When Heusler Co2FeGe (Fm-3m) is calculated with vdW-DF-cx, the net magnetic moment μ is 1.37 μ_B/atom. Experiment gives it a saturation moment per atom of 1.48 μB (Heusler). When USi2 (I41/amd) is calculated with HSEsol, the formation energy per atom is -0.53 eV atom⁻¹. As measured, it has a formation enthalpy of -131 kJ/mol (direct-reaction calorimetry). When hexagonal La5Ge3 (lanthanum germanide) (P6_3/mcm) is calculated with optB86b-vdW, the La spin moment is 0.00 μB. When orthorhombic BaMnF4 (barium manganese fluoride) (Cmc2_1) is calculated with r2SCANh, the a-axis length is 4.234 Å, the unit-cell edge length b is 15.043 Å and the lattice parameter c is 5.947 Å. In experiments on it, a = 4.22, b = 15.1, c = 6 Å (255 K, diffraction, on the paper's own axes). When cubic ThO2 (thorium oxide) (Fm-3m) is calculated with PBE, the C33 is 351 GPa, the C44 is 69.4 GPa and the C66 is 69.4 GPa. As measured, it has a C44 of 79.7 GPa (fluorite, single crystal). When hexagonal Gd-Ru compound GdRu2 (P6_3/mmc) is calculated with RPBE, the Gd spin moment is 7.00 μB and the Ru spin moment is 0.20 μB. When A15 V3Ge (Pm-3n) is calculated with B3LYP, the atomic volume is 13.7 Å^3/atom. In experiments on it, the volume is 13.55 Å³/atom (diffraction). We ran BEEF-vdW on D024 ZrPd3 (P63/mmc) and found that its atomic volume is 16.7 Å^3/atom. When it is measured, the volume is 15.74 Å³/atom (diffraction). We ran revPBE on orthorhombic DyFeO3 (dysprosium iron oxide) (Pnma) (remark: in its own antiferromagnetic order; 4f moments left out) and found that its net magnetic moment μ is 0.00 μ_B/atom. We ran revPBE+D3 on fcc Rh and found that its effective isotropic shear modulus μ is 178 GPa, its Young's modulus (isotropic average) is 443 GPa, its orientation-averaged Poisson's ratio is 0.247, its C11 is 467 GPa, its C12 is 205 GPa and its C13 is 205 GPa. Measurements on Rh (Fm-3m) find a shear modulus of 149 GPa, a Young's modulus of 379 GPa (fcc), a Poisson's ratio of 0.26 (fcc, 293 K), a C11 of 412.6 GPa (single crystal, 300 K) and a C12 of 194 GPa (single crystal). When schafarzikite (FeSb2O4) is calculated with r2SCAN+rVV10 (remark: in its own antiferromagnetic order), the net magnetic moment μ is 0.00 μ_B/atom. We ran optB86b-vdW on trigonal Ba5Ta4O15 (barium tantalum oxide) (P-3m1) and found that its formation energy per atom is -3.25 eV atom⁻¹. We ran r2SCAN+D3 on C15 V2Zr and found that its atomic volume is 16.6 Å^3/atom. Experimentally, V2Zr (Fd-3m) has a volume of 17.09 Å³/atom (diffraction). When cubic Zr3N4 is calculated with r2SCAN-L, the atomic volume is 11.1 Å^3/atom. In the lab, it shows a volume of 10.94 Å³/atom (diffraction). We ran B3LYP on tetragonal Hf3Ge2 (hafnium germanide) (P4/mbm) and found that its atomic volume is 19.4 Å^3/atom. When tetragonal WOCl4 (I4) is calculated with SCAN (remark: without LO-TO splitting), the ω_max(Γ) is 864 cm^-1. When orthorhombic FeOCl (Pmmn) is calculated with r2SCANh, the formation energy per atom is -1.55 eV atom⁻¹. In the lab, it shows a formation enthalpy of -1.412 eV/atom (298 K). When Hf2SnC MAX phase (P63/mmc) is calculated with r2SCAN, the formation energy per atom is -0.84 eV atom⁻¹. When AlNb2C MAX phase (P6_3/mmc) is calculated with PBE0 (remark: without LO-TO splitting), the ω_max(Γ) is 669 cm^-1. We ran r2SCAN on trigonal N6H24Sb4S3O12F12 (P3) and found that its high-frequency dielectric constant is 2.52. We ran HSE06 on tetragonal Li2B4O7 (I4_1cd) and found that its a-axis length is 9.468 Å and its lattice parameter c is 10.748 Å. In experiments on it, a = 9.479, c = 10.29 Å (tetragonal, single crystal). When cubic perovskite KMnF3 (Pm-3m) is calculated with MS2, the effective isotropic shear modulus μ is 29.6 GPa, the Young's modulus (isotropic average) is 77.8 GPa, the orientation-averaged Poisson's ratio is 0.313, the C11 is 123 GPa, the C12 is 42.3 GPa and the C13 is 42.3 GPa. In the lab, it shows a shear modulus of 30.96 GPa (perovskite, single crystal, 298 K, Hill average of single-crystal constants, ultrasonic pulse), a Poisson's ratio of 0.294 (cubic perovskite, 298 K, Hill average of single-crystal elastic constants, ultrasonic pulse), a C11 of 114.6 GPa (perovskite, single crystal, 298 K, Brillouin light scattering) and a C12 of 40.5 GPa (cubic, single crystal, Brillouin scattering). We ran G0W0 and the Bethe-Salpeter equation, for the lowest exciton, which may be dark or indirect on α-MoO3 (on the r2SCAN+rVV10 structure) (remark: estimated for the indirect exciton, with the direct one at 3.65 eV) and found that its calculated optical bandgap is 2.68 eV. In experiments on it, the optical gap is 3.05 eV (direct edge, optical spectra). When beta-Ga2O3 (C2/m) is calculated with optB88-vdW, the compression modulus is 161 GPa. In the lab, it shows a bulk modulus of 182.6 GPa (single crystal, resonant ultrasound spectroscopy).